Calculated properties

Q: What does PBE+D3(BJ) give for MgSnO2 (Imma) (at 8 GPa)?
A: The atomic volume is 14.1 Å3/atom.

Q: What does r2SCAN+D3(BJ)-ATM give for MoNbS4 (P-6m2)?
A: The atomic volume is 18.9 Å3/atom.

Task: estimate the SevenNet-l3i5+D3(BJ) (machine-learned potential) result for ordered Mg0.75Zn0.25O (Cmmm).
Answer: atomic volume 9.5 Å3/atom

Task: estimate the PBEsol result for Ga3AlN4 (Pm) (-2.25% biaxial strain in the (001) plane).
Answer: atomic volume 10.8 Å3/atom

Task: estimate the LDA result for CdSc2S4 (C2).
Answer: atomic volume 24.5 Å3/atom

In experiments on unstrained SiO2 (P3221), the volume is 12.56 Å³/atom (298 K, diffraction).
Q: What does LDA give for α-quartz SiO2 (P3221) (+0.5% biaxial strain in the (0001) plane)?
A: The atomic volume is 12.4 Å3/atom.

Task: estimate the r2SCAN result for ordered Ta0.5Nb0.5WAs4 (Cm) (-2% biaxial strain in the (100) plane).
Answer: atomic volume 17.1 Å3/atom

Task: estimate the revPBE result for V2Se5 (I4/mmm) (at 4 GPa).
Answer: atomic volume 32.6 Å3/atom

Q: What does PET-MAD-S 1.6 (machine-learned potential) give for ordered HgS0.8Se0.2 (R3m)?
A: The atomic volume is 26.9 Å3/atom.

Task: estimate the WC result for Sr2ScTaO6 (Pmm2).
Answer: atomic volume 13.1 Å3/atom

Task: estimate the PBE result for PdNiAuAg (Cm).
Answer: atomic volume 15.5 Å3/atom

Q: What does LDA give for ordered Nb0.25Ta0.75Co2 (P3m1)?
A: The atomic volume is 11.9 Å3/atom.

Q: What does r2SCAN give for ordered PbZr0.5Ti0.5O3 (Amm2)?
A: The atomic volume is 13.6 Å3/atom.

Q: What does PET-MAD-S 1.6+D3(BJ) (machine-learned potential) give for GaAlP2 (P3m1)?
A: The atomic volume is 20.1 Å3/atom.

Measurements on NbN (P63/mmc) find a volume of 10.55 Å³/atom (diffraction).
Q: What does r2SCAN give for delta′-NbN (P63/mmc) (started as NiAs type)?
A: The atomic volume is 11.1 Å3/atom.

Task: estimate the SevenNet-l3i5 (machine-learned potential) result for GaNbCGe (R3m).
Answer: atomic volume 17.3 Å3/atom

In the lab, RuP2 (Pnnm) shows a volume of 14.42 Å³/atom (diffraction).
Q: What does PET-MAD-S 1.6 (machine-learned potential) give for marcasite-type RuP2 (Pnnm)?
A: The atomic volume is 14.6 Å3/atom.

In experiments on PbTiO3 (P4mm), the volume is 12.62 Å³/atom (298 K, diffraction).
Q: What does PBE give for cubic PbTiO3 (started as Pm-3m)?
A: The atomic volume is 12.4 Å3/atom.

Q: What does PBE give for FeCo3PtNi3 (P4mm) (-1% uniaxial strain along [001])?
A: The atomic volume is 11.6 Å3/atom.

Q: What does rigid-ion Morse (force field) give for BaCa2Sn3O9 (P4/mmm)?
A: The atomic volume is 13.3 Å3/atom.

Q: What does optB88-vdW give for Tl2As2HfS6 (P-3)?
A: The atomic volume is 26.4 Å3/atom.

Measurements on unstrained CdS (P63mc) find a volume of 25.12 Å³/atom (diffraction).
Q: What does SevenNet-0 (machine-learned potential) give for hexagonal CdS (-0.8% biaxial strain in the (0001) plane)?
A: The atomic volume is 26.0 Å3/atom.

As measured, Tl2ZnI4 (P21) has a volume of 38.66 Å³/atom (diffraction).
Task: estimate the PBE result for Tl2ZnI4 (P21).
Answer: atomic volume 43.2 Å3/atom

Measurements on unstrained LiNbO3 (R3c) find a volume of 10.62 Å³/atom (293 K, diffraction).
Task: estimate the SevenNet-0 (machine-learned potential) result for ferroelectric LiNbO3 (R3c) (+2.4% uniaxial strain along [11-20]).
Answer: atomic volume 11.3 Å3/atom